DFT results

Within r2SCAN+rVV10, CuS in P-3m1, trigonal is found to have a ΔE_f of -0.24 eV per atom. Experimentally, CuS (covellite, P63/mmc) has a formation enthalpy of -53.1 kJ/mol, or -0.275 eV/atom (298.15 K). La4BeAl2SiO12 in I4/mmm, tetragonal was studied in HSE06 hybrid DFT, where its ΔE_f equals -3.28 eV per atom. CrHf4N3 in Pbcm, orthorhombic was studied in r2SCAN meta-GGA, where its ΔE_f equals -1.36 eV per atom. Within r2SCAN meta-GGA, FeCoGe2 in R3m, rhombohedral is found to have a ΔE_f of -0.02 eV per atom. Li3Mo4O5N3 in P1, triclinic (spin-restricted) was studied in r2SCANh, where its ΔE_f equals -1.46 eV per atom. Au6AlSi in P2/c was studied in r2SCAN meta-GGA, where its ΔE_f equals -0.09 eV per atom. Within r2SCAN meta-GGA, CoZn2In in P-42_1m, tetragonal is found to have a ΔE_f of -0.01 eV per atom. Within r2SCAN meta-GGA, Li7NiPd12B4 in R3, rhombohedral is found to have a ΔE_f of -0.39 eV per atom. Within r2SCAN meta-GGA, MnGa in Pmma is found to have a ΔE_f of -0.18 eV per atom. Mg5Se3S2 in C2, monoclinic was studied in r2SCAN+rVV10, where its ΔE_f equals -1.52 eV per atom. InRhTiO5 in P2_1/c, monoclinic was studied in r2SCAN meta-GGA, where its ΔE_f equals -2.07 eV per atom. Within r2SCAN meta-GGA, W2Re10C7 in R-3m, rhombohedral is found to have a ΔE_f of -0.08 eV per atom. Re2Si in Cmcm, orthorhombic was studied in r2SCAN meta-GGA, where its ΔE_f equals -0.13 eV per atom. SrRh2Se4 in Pca2_1, orthorhombic was studied in r2SCAN meta-GGA, where its ΔE_f equals -1.00 eV per atom. Within r2SCAN meta-GGA, ZnAl2Si2 in Pmma is found to have a ΔE_f of 0.03 eV per atom. Sr5GeAs2 in P2_1/c, monoclinic was studied in r2SCAN meta-GGA, where its ΔE_f equals -1.05 eV per atom. Within r2SCAN+rVV10, Ta2O5 in I4_1/amd, tetragonal (spin-restricted) is found to have a ΔE_f of -3.11 eV per atom. Experiment gives Ta2O5 (phase not stated) a formation enthalpy of -2100 kJ/mol (298 K). Within r2SCAN meta-GGA, Sr2Mg3S5 in Pmn2_1, orthorhombic is found to have a ΔE_f of -1.95 eV per atom. Within r2SCAN+rVV10, RuPoBr6 in P1, triclinic is found to have a ΔE_f of -0.42 eV per atom. Within HSE06 hybrid DFT, MnTcO3 in R3c, rhombohedral is found to have a ΔE_f of -1.72 eV per atom. Within r2SCAN meta-GGA, Ca2Y2O5 in C2/m, monoclinic is found to have a ΔE_f of -3.45 eV per atom. Within r2SCAN+U, NaY3FeOs3O14 in R-3m, rhombohedral is found to have a ΔE_f of -2.34 eV per atom. LiInPo2 in P-4m2, tetragonal was studied in r2SCAN+rVV10, where its ΔE_f equals -0.52 eV per atom. Within r2SCAN meta-GGA, ScPt in R-3m, rhombohedral is found to have a ΔE_f of -1.01 eV per atom. As measured, ScPt (Pm-3m) has a formation enthalpy of -209.6 kJ/mol.